{"formula": "t-Te", "xc": "PBE+D3(BJ)", "lattice constant a [Å]": 4.296, "cell length c [Å]": 5.955, "volumetric mass density [g/cm³]": 6.676, "lab value": "a = 4.457, c = 5.927 Å (hexagonal), density 6.23 g/cm³ (A8, X-ray)"}
{"formula": "PdNi3Ge2Si2", "sg": "No. 6", "xc": "DFT (PBEsol)", "lattice constant a [Å]": 5.341, "b [Å]": 3.408, "cell length c [Å]": 5.785, "volumetric mass density [g/cm³]": 7.631, "mean nearest-neighbour distance [Å]": 2.327, "conventional unit-cell parameter β [°]": 90.47}
{"formula": "SnGe7", "sg": "No. 8", "case": "+2% biaxial strain in the (001) plane", "xc": "DFT (PBEsol)", "lattice constant a [Å]": 13.83, "b [Å]": 4.169, "cell length c [Å]": 7.020, "volumetric mass density [g/cm³]": 5.239, "mean nearest-neighbour distance [Å]": 2.495, "shortest center-to-vertex distance in the Sn coordination polyhedron [Å]": 2.605}
{"formula": "AlB6N7", "sg": "Fmm2", "case": "at 4 GPa", "xc": "r2SCAN+D3(BJ)", "lattice constant a [Å]": 6.019, "b [Å]": 18.22, "cell length c [Å]": 4.424, "volumetric mass density [g/cm³]": 2.600, "mean nearest-neighbour distance [Å]": 1.456, "shortest center-to-vertex distance in the Al coordination polyhedron [Å]": 1.729}
{"formula": "Zr4MoC5", "sg": "No. 166", "case": "+2.4% uniaxial strain along [0001]", "xc": "r2SCAN meta-GGA", "lattice constant a [Å]": 3.261, "cell length c [Å]": 41.10, "volumetric mass density [g/cm³]": 6.858, "mean nearest-neighbour distance [Å]": 2.312, "shortest center-to-vertex distance in the Mo coordination polyhedron [Å]": 2.247, "longest Mo bond length in the first coordination shell [Å]": 2.247}
{"formula": "alpha-Rh2O3", "case": "+3% biaxial strain in the (0001) plane", "xc": "DFT (PBE)", "lattice constant a [Å]": 5.331, "cell length c [Å]": 13.53, "volumetric mass density [g/cm³]": 7.597, "mean nearest-neighbour distance [Å]": 2.077, "shortest center-to-vertex distance in the O coordination polyhedron [Å]": 2.077, "longest O bond length in the first coordination shell [Å]": 2.096, "lab value": "unstrained Rh2O3 (corundum type, R-3c): a = 5.11, c = 13.82 Å; unstrained Rh2O3 (hexagonal, R-3c): density 8.2 g/cm³ (298 K)"}
{"formula": "alpha-Cr2O3", "case": "-0.75% uniaxial strain along [0001]", "xc": "DFT (PBEsol)", "lattice constant a [Å]": 4.863, "cell length c [Å]": 13.63, "volumetric mass density [g/cm³]": 5.424, "mean nearest-neighbour distance [Å]": 1.939, "shortest center-to-vertex distance in the Cr coordination polyhedron [Å]": 1.939, "longest Cr bond length in the first coordination shell [Å]": 1.998, "lab value": "unstrained Cr2O3 (R-3c): a = 4.959, c = 13.593 Å (powder XRD); unstrained Cr2O3 (corundum, R-3c): density 5.21 g/cm³"}
{"formula": "Cs4BaBr6", "sg": "No. 167", "xc": "DFT (PBE)", "lattice constant a [Å]": 14.30, "cell length c [Å]": 17.75, "volumetric mass density [g/cm³]": 3.639, "mean nearest-neighbour distance [Å]": 3.396, "shortest center-to-vertex distance in the Cs coordination polyhedron [Å]": 3.654, "longest Cs bond length in the first coordination shell [Å]": 4.047}
{"formula": "BiTe3", "sg": "R3m", "xc": "DFT (PBEsol)", "lattice constant a [Å]": 4.182, "cell length c [Å]": 24.94, "volumetric mass density [g/cm³]": 7.806, "mean nearest-neighbour distance [Å]": 3.157}
{"formula": "Ag3Au5", "sg": "No. 139", "xc": "DFT (PBEsol)", "lattice constant a [Å]": 5.730, "cell length c [Å]": 8.194, "volumetric mass density [g/cm³]": 16.15, "mean nearest-neighbour distance [Å]": 2.865, "shortest center-to-vertex distance in the Au coordination polyhedron [Å]": 2.865, "longest Au bond length in the first coordination shell [Å]": 2.881}
{"formula": "In3GaSbAs3", "sg": "Pmm2", "case": "-1% biaxial strain in the (001) plane", "xc": "r2SCAN meta-GGA", "lattice constant a [Å]": 4.267, "b [Å]": 4.292, "cell length c [Å]": 12.38, "volumetric mass density [g/cm³]": 5.570, "mean nearest-neighbour distance [Å]": 2.608, "shortest center-to-vertex distance in the As coordination polyhedron [Å]": 2.521}
{"formula": "CaGd2Cu13Tl2", "sg": "R-3m", "xc": "PBE+U", "lattice constant a [Å]": 5.137, "cell length c [Å]": 38.50}
{"formula": "RhCu2Al6", "sg": "C2/m", "case": "at 15 GPa", "xc": "r2SCAN meta-GGA", "lattice constant a [Å]": 7.850, "b [Å]": 5.661, "cell length c [Å]": 6.313, "volumetric mass density [g/cm³]": 4.962, "mean nearest-neighbour distance [Å]": 2.401, "shortest center-to-vertex distance in the Rh coordination polyhedron [Å]": 2.420}
{"formula": "Al3NPAs", "sg": "No. 156", "xc": "DFT (PBEsol)", "lattice constant a [Å]": 3.657, "cell length c [Å]": 9.100, "volumetric mass density [g/cm³]": 3.164, "mean nearest-neighbour distance [Å]": 2.149, "shortest center-to-vertex distance in the P coordination polyhedron [Å]": 2.296, "longest P bond length in the first coordination shell [Å]": 2.350}
{"formula": "CaPbZr2O6", "sg": "No. 38", "case": "at 4 GPa", "xc": "DFT (PBEsol)", "lattice constant a [Å]": 4.081, "b [Å]": 8.026, "cell length c [Å]": 8.142, "volumetric mass density [g/cm³]": 6.547, "mean nearest-neighbour distance [Å]": 2.114, "shortest center-to-vertex distance in the Zr coordination polyhedron [Å]": 1.999}
{"formula": "TiV3Co4Si4", "sg": "Pm", "case": "-0.8% uniaxial strain along [100]", "xc": "DFT (PBEsol)", "lattice constant a [Å]": 5.882, "b [Å]": 3.570, "cell length c [Å]": 6.781, "volumetric mass density [g/cm³]": 6.400, "mean nearest-neighbour distance [Å]": 2.322, "shortest center-to-vertex distance in the Si coordination polyhedron [Å]": 2.221}
{"formula": "Ba2BiTaO6", "sg": "No. 123", "case": "at 6 GPa", "xc": "DFT (PBE)", "lattice constant a [Å]": 4.265, "cell length c [Å]": 8.560, "volumetric mass density [g/cm³]": 8.110, "mean nearest-neighbour distance [Å]": 2.247, "shortest center-to-vertex distance in the Ba coordination polyhedron [Å]": 3.012, "longest Ba bond length in the first coordination shell [Å]": 3.031}
{"formula": "ScNbO4", "sg": "Pmn21", "case": "-2% uniaxial strain along [001]", "xc": "DFT (PBEsol)", "lattice constant a [Å]": 3.384, "b [Å]": 7.650, "cell length c [Å]": 5.200, "volumetric mass density [g/cm³]": 4.980, "mean nearest-neighbour distance [Å]": 1.958, "shortest center-to-vertex distance in the O coordination polyhedron [Å]": 1.840}
{"formula": "La2CuS4", "sg": "No. 139", "xc": "DFT (PBEsol)", "lattice constant a [Å]": 4.391, "cell length c [Å]": 15.22, "volumetric mass density [g/cm³]": 5.314, "mean nearest-neighbour distance [Å]": 2.529}
{"formula": "VMo4", "sg": "No. 69", "xc": "DFT (PBE)", "lattice constant a [Å]": 3.132, "b [Å]": 4.447, "cell length c [Å]": 21.94, "volumetric mass density [g/cm³]": 9.452, "mean nearest-neighbour distance [Å]": 2.669, "shortest center-to-vertex distance in the Mo coordination polyhedron [Å]": 2.635}
{"formula": "NaLaTi2O6", "sg": "P4/mmm", "xc": "DFT (PBEsol)", "lattice constant a [Å]": 3.851, "cell length c [Å]": 7.793, "volumetric mass density [g/cm³]": 5.082, "mean nearest-neighbour distance [Å]": 2.077, "shortest center-to-vertex distance in the O coordination polyhedron [Å]": 1.879, "longest O bond length in the first coordination shell [Å]": 2.017}
{"formula": "Sr2Mn2O5", "sg": "Pbam", "xc": "r2SCAN meta-GGA", "remark": "not the ground state", "lattice constant a [Å]": 5.529, "b [Å]": 10.86, "cell length c [Å]": 3.806, "volumetric mass density [g/cm³]": 5.306, "mean nearest-neighbour distance [Å]": 2.062, "shortest center-to-vertex distance in the O coordination polyhedron [Å]": 1.889, "lab value": "a = 5.523, b = 10.761, c = 3.811 Å (diffraction, on the paper's own axes)"}
{"formula": "CdMnTe2", "sg": "No. 122", "xc": "DFT (PBE)", "lattice constant a [Å]": 6.465, "cell length c [Å]": 12.85, "volumetric mass density [g/cm³]": 5.228, "mean nearest-neighbour distance [Å]": 2.757}
{"formula": "Zr2Co2PSb", "sg": "R3m", "case": "at 1.5 GPa", "xc": "DFT (PBE)", "lattice constant a [Å]": 4.156, "cell length c [Å]": 20.49, "volumetric mass density [g/cm³]": 7.363, "mean nearest-neighbour distance [Å]": 2.456, "shortest center-to-vertex distance in the Sb coordination polyhedron [Å]": 2.584, "longest Sb bond length in the first coordination shell [Å]": 2.619}
{"formula": "HfWCo", "sg": "No. 69", "case": "-0.75% biaxial strain in the (100) plane", "xc": "DFT (PBEsol)", "lattice constant a [Å]": 4.949, "b [Å]": 8.486, "cell length c [Å]": 8.574, "volumetric mass density [g/cm³]": 15.54, "mean nearest-neighbour distance [Å]": 2.546, "shortest center-to-vertex distance in the Co coordination polyhedron [Å]": 2.474}
{"formula": "WMoSTe2Se", "sg": "Pmn21", "case": "+1.2% biaxial strain in the (010) plane", "xc": "PBE+D3(BJ)", "lattice constant a [Å]": 3.388, "b [Å]": 13.23, "cell length c [Å]": 5.817, "volumetric mass density [g/cm³]": 8.230, "mean nearest-neighbour distance [Å]": 2.553, "shortest center-to-vertex distance in the Mo coordination polyhedron [Å]": 2.414}
{"formula": "ReWS2Se2", "sg": "No. 187", "case": "+2% uniaxial strain along [1-100]", "xc": "PBE+D3(BJ)", "lattice constant a [Å]": 3.200, "cell length c [Å]": 12.53, "volumetric mass density [g/cm³]": 8.948, "mean nearest-neighbour distance [Å]": 2.470, "shortest center-to-vertex distance in the W coordination polyhedron [Å]": 2.412, "longest W bond length in the first coordination shell [Å]": 2.425}
{"formula": "SnSi5Ge6", "sg": "No. 5", "xc": "DFT (PBEsol)", "lattice constant a [Å]": 12.58, "b [Å]": 5.624, "cell length c [Å]": 7.971, "volumetric mass density [g/cm³]": 4.314, "mean nearest-neighbour distance [Å]": 2.412, "conventional unit-cell parameter β [°]": 108.4}
{"formula": "Sn3Se2Te", "sg": "No. 164", "xc": "r2SCAN meta-GGA", "lattice constant a [Å]": 4.342, "cell length c [Å]": 10.60, "volumetric mass density [g/cm³]": 6.154, "mean nearest-neighbour distance [Å]": 3.045}
{"formula": "Zn2CrNi3O8", "sg": "R-3m", "xc": "PBE+U", "lattice constant a [Å]": 5.910, "cell length c [Å]": 14.54}
{"formula": "Cd2GeSiO6", "sg": "No. 146", "case": "+2.4% uniaxial strain along [0001]", "xc": "r2SCAN meta-GGA", "lattice constant a [Å]": 4.976, "cell length c [Å]": 15.37, "volumetric mass density [g/cm³]": 6.372, "mean nearest-neighbour distance [Å]": 1.894, "shortest center-to-vertex distance in the Cd coordination polyhedron [Å]": 2.192, "longest Cd bond length in the first coordination shell [Å]": 2.198}
{"formula": "Ni5Cu3Al4", "sg": "No. 156", "xc": "DFT (PBEsol)", "lattice constant a [Å]": 4.016, "cell length c [Å]": 9.924, "volumetric mass density [g/cm³]": 7.091, "mean nearest-neighbour distance [Å]": 2.433, "shortest center-to-vertex distance in the Al coordination polyhedron [Å]": 2.401, "longest Al bond length in the first coordination shell [Å]": 2.949}